Computed values

Calculations on wurtzite cadmium telluride in #186 (+4.5% [0001]/[11-20] shear strain) with WC yield a computed band gap of 0.5 eV. In experiments on CdTe (P63mc), the band gap is 1.47 eV (film, UV-Vis absorption).

Calculations on Se2S in #1 ((001)-plane biaxial strain: -2.4%) with LDA yield a hole mass (harmonic mean over directions) of 1.045 m_e.

Calculations on ZrSnS2Te2 in #164 with r2SCAN+D3(BJ) yield a formation energy of -0.8 eV/atom.

Calculations on MnCoBi3 in #65 with rev-vdW-DF2 yield a lattice constant a of 8.883 Å, a lattice constant b of 13.47 Å, a lattice constant c of 3.927 Å, a density of 10.47 g/cm³ and a mean distance to the nearest neighbour of 2.684 Å.

Calculations on Ta2Co3NiSi4 in #115 with LDA (remark: doubtful) yield a lowest optical phonon at the zone centre (negative if imaginary) of 85.67 cm⁻¹.

Calculations on Zr4Ir4Si3Ge in #6 ([100] axis strained uniaxially by -4.5%) with HSE06 yield a computed band gap of 0.0 eV.

Calculations on C4H11NO2 in #14 (external pressure of 3 GPa) with LDA yield a hole mass (harmonic mean over directions) of 1.296 m_e.

Calculations on RuCo in Pmma with BEEF-vdW (remark: doubtful) yield a lowest optical phonon at the zone centre (negative if imaginary) of 141.2 cm⁻¹.